Simulation summary

| formula | space group | system | theory | remark | cell volume per atom [A^3/atom] | observed |
|---|---|---|---|---|---|---|
| AuBi4Pd3Sr2 | P-4m2, tetragonal | - | HISS | - | 25.9 | - |
| CoMgNi3O8 | R-3m, rhombohedral | - | DFT-r2SCAN | - | 10.0 | - |
| Cu2PbTe4Zn | Aem2, orthorhombic | - | DFT-PBEsol | - | 28.7 | - |
| C10H2CuF12O4 | P-1, triclinic | pressure: 4 GPa | r²SCAN+D3(BJ) | - | 9.6 | C10H2CuF12O4 (P-1) at ambient pressure: volume 12.02 Å³/atom (100 K, diffraction) |
| AuSn | P21/m, monoclinic | - | DFT-PBEsol | - | 21.5 | AuSn (P63/mmc): volume 22.35 Å³/atom (diffraction) |
| Ag6GaHg | P4/mmm, tetragonal | - | HISS | - | 17.9 | - |
| La2YScO6 | P-6m2 | - | DFT-HSE06 | - | 19.5 | - |
| Au7Co | I4/mmm, tetragonal | - | DFT-PBEsol | - | 16.4 | - |
| ordered Zr2Al0.5In0.5 | Pm, monoclinic | - | DFT-PBEsol | - | 20.8 | - |
| CoFeNi10Pd4 | C2/m, monoclinic | -1% uniaxial strain parallel to [010] | DFT-r2SCAN | - | 11.9 | - |
| Ag2MgO4Si | I-4, tetragonal | pressure: 6 GPa | DFT-PBEsol | - | 12.2 | - |
| AuBa2CoN | P4/mmm, tetragonal | - | DFT-PBEsol | - | 22.4 | - |
| CrIr2Sn | Fm-3m | - | DFT-r2SCAN | - | 15.6 | - |
| ZrV2N | P4/nmm | - | DFT-PBEsol | - | 12.7 | - |
| Ga4CO4 | Cmc21 | - | SevenNet-l3i5 (machine-learned potential) | - | 14.2 | - |
| FeOs3Ta12 | I4/mmm, tetragonal | - | MACE-MPA-0 (machine-learned potential) | - | 17.0 | - |
| As2AuCdLa | P3m1, trigonal | - | vdW-DF2 | - | 28.6 | - |
| chalcostibite CuS2Sb | Pnma, orthorhombic | pressure: 4.5 GPa | MACE-MPA-0 (machine-learned potential) | - | 19.8 | CuS2Sb (Pnma) at ambient pressure: volume 20.69 Å³/atom (diffraction) |
| Al2MgO6Sn | P-3m1, trigonal | - | rev-vdW-DF2 | - | 11.3 | - |
| AgCu4In4Pd3 | P3m1, trigonal | - | PET-OMat-S (machine-learned potential) | - | 16.4 | - |
| Pb3RuFe2O9 | P4/mmm | - | rMS-RPBEl | doubtful: the cells may be in different spin or electronic states, so their differences needn't come from the stated change | 12.2 | - |
| BaIr | Pnma | - | OFR2 | - | 29.7 | - |
| CaV7O12 | Im-3 | - | DFT-PBEsol | - | 10.0 | - |
| Cs2LiSbCl6 | Fm-3m | - | DFT-HSE06 | - | 29.5 | - |